Calculated properties

rev-vdW-DF2 run on tetragonal ZnCoMn2 in P4mm, tetragonal, under biaxial strain of +0.75% in the (100) plane finished: calculated E_g = 0.00 eV
GGA-PBEsol run on rhombohedral CdPb3S2Se2 in R3m, rhombohedral finished: harmonic average of the effective mass of holes over crystal directions = 0.244 m₀, G_H = 24.70 GPa, E_Hill = 65.34 GPa, elastic tensor component C11 = 90.23 GPa, elastic tensor component C12 = 46.34 GPa
r²SCAN run on tetragonal SnMn2 in P4/nmm, tetragonal (remark: doubtful) finished: mean atomic volume = 18.6 Å3/atom [lab value: SnMn2 (P63/mmc): volume = 15.48 Å³/atom (diffraction)]
SOGGA run on orthorhombic SnZnZrMg in Pmmm, orthorhombic finished: ΔE_f = -0.38 eV per atom
rigid-ion Morse (force field) run on Mg2ZnO3 in Cc, +2.4% biaxial strain in the (001) plane finished: elastic strain energy = 9.356 meV per atom, direction-averaged in-plane stress σ_ip (positive for tension) = 5.119 GPa
BEEF-vdW run on Pb2SnSSe2 in P-3m1, +1% biaxial strain in the (10-10) plane finished: mean atomic volume = 29.5 Å3/atom
r²SCAN run on orthorhombic Ir2Cr in Fmmm, orthorhombic finished: mean atomic volume = 13.3 Å3/atom
PET-MAD-S 1.6 (machine-learned potential) run on orthorhombic Ir4LuLaB4N2 in Cmmm, orthorhombic finished: compression modulus = 217 GPa
PBEsol+D3(BJ) run on monoclinic ordered In0.5GaAl0.5NAs in Pm, monoclinic, at p = 6 GPa finished: density of states N(E) averaged over approximately E_F ± 0.2 eV = 0.145 states/eV per atom
HSE run on tetragonal AlInTiSc in I4/mmm, tetragonal finished: density of states N(E) averaged over approximately E_F ± 0.2 eV = 0.270 states/eV per atom, spin polarisation near the Fermi level = -1.30 %, G_H = 57.98 GPa, E_Hill = 141.6 GPa, elastic tensor component C11 = 138.4 GPa, elastic tensor component C12 = 62.39 GPa
PBEsol on HSE06 bands + spin-orbit coupling run on hexagonal GaN, applied [0001]–[1-100] shear of +3% finished: mean mobility of electrons over crystal directions at 300 K = 1726 cm2/V·s, orientation-averaged mobility of holes at 300 K = 116.8 cm2/V·s [lab value: unstrained GaN (hexagonal, P63mc): electron mobility = 900 cm²/(V s) (298 K); unstrained GaN (wurtzite, P63mc): hole mobility = 30 cm²/(V s) (highest value)]
MACE-MPA-0 (machine-learned potential) run on orthorhombic GaZnHfMg in Pmmm, orthorhombic, under biaxial strain of +1.5% in the (010) plane (remark: without LO-TO splitting) finished: ω_max(Γ) = 247 1/cm
optPBE-vdW run on monoclinic TiZr2S3H3I3 in Cm, monoclinic finished: ΔE_f = -1.11 eV per atom
HISS run on tetragonal MnY2Zn3 in P4/mmm, tetragonal (remark: doubtful) finished: mean atomic volume = 20.7 Å3/atom
RS-DDH run on tetragonal Ga2MgGeN4 in I-42m, tetragonal, -1% strain applied along the [001] axis finished: calculated E_g = 3.72 eV
MACE-MPA-0 (machine-learned potential) run on Nb2Ag in P4/nmm finished: ΔE_f = 0.08 eV per atom
GGA-PBEsol run on tetragonal Al2CdS4 in P-42m, tetragonal finished: mean atomic volume = 22.0 Å3/atom [lab value: Al2CdS4 (I-4): volume = 22.82 Å³/atom (diffraction)]
PET-OMAD-S (machine-learned potential) run on hexagonal AlKSi in P63/mmc, hexagonal (remark: without LO-TO splitting) finished: ω_max(Γ) = 428 1/cm
PET-MAD-S 1.6+D3(BJ) (machine-learned potential) run on cubic ordered InP0.875As0.125 in F-43m, cubic finished: mean atomic volume = 25.7 Å3/atom
DFT-LDA run on Mg2STe in R3m, +3% shear strain between [1-100] and [0001] finished: elastic strain energy = 0.827 meV per atom, shearing stress = 0.327 GPa
rev-vdW-DF2 run on Ag2WTe4 in I-42m finished: harmonic average of the effective mass of holes over crystal directions = 0.542 m₀
SevenNet-0 (machine-learned potential) run on tetragonal Al5Rh4Ru in P4/mmm, tetragonal finished: G_H = 57.37 GPa, E_Hill = 157.2 GPa, elastic tensor component C11 = 261.9 GPa, elastic tensor component C12 = 174.6 GPa, elastic tensor component C13 = 171.6 GPa, elastic tensor component C33 = 263.6 GPa
HSE run on CsCl-type CaPd in Pm-3m finished: calculated E_g = 0.00 eV
DFT-LDA run on orthorhombic ordered AlP0.4As0.4Sb0.2 in Imm2, orthorhombic finished: CBM effective mass = 0.35 m₀
r²SCAN run on orthorhombic Pt5Ta in Cmmm, orthorhombic, at p = 2 GPa finished: distance from Ta to its farthest first-shell neighbor = 2.801 angstrom, change in cell volume = -0.732 %
SCAN0 run on Zr3N4 in R-3m finished: calculated E_g^dir = 3.049 eV [lab value: Zr3N4 (cubic (c-Zr3N4), I-43d): band gap = 1.6 eV]
HSE run on orthorhombic ordered Cd0.75Zn0.25Te in Pmm2, orthorhombic finished: maximum zone-centre phonon frequency ω_max of the modelled cell = 168.9 1/cm
r²SCAN run on rhombohedral Ca2Sr6N4Se in R3m, rhombohedral, under biaxial strain of +1.6% in the (0001) plane finished: wavenumber of the lowest-lying optical phonon at the Brillouin zone centre (negative if imaginary) = 62.04 1/cm
GGA-PBEsol run on La3AsPSe in C2/c finished: density of states N(E) averaged over approximately E_F ± 0.4 eV = 0.343 states/eV per atom, maximum zone-centre phonon frequency ω_max of the modelled cell = 241.8 1/cm, ΔH_mix relative to La3As2Se (Immm) and La3P2Se (Immm) = 1.551 meV per atom
SevenNet-l3i5 (machine-learned potential) run on tetragonal ordered CdSn0.5Si0.5As2 in I-4, tetragonal finished: ΔE_f = -0.14 eV per atom
r²SCAN run on rhombohedral ZrLaAs2 in R-3m, rhombohedral finished: density of states N(E) averaged over approximately E_F ± 0.2 eV = 0.432 states/eV per atom, average Fermi velocity = 5.627 10⁵ m/s, polarization-averaged intraband plasma energy = 4.227 eV, Drude plasma frequency for light polarized in the basal plane = 4.306 eV, ω_p ∥ c = 4.065 eV, direction-averaged ρλ = 17.60 10⁻¹⁶ Ω m²
r2SCAN+SOC run on monoclinic Sn2Mg3Te5 in C2/m, monoclinic finished: calculated E_g^dir = 0.863 eV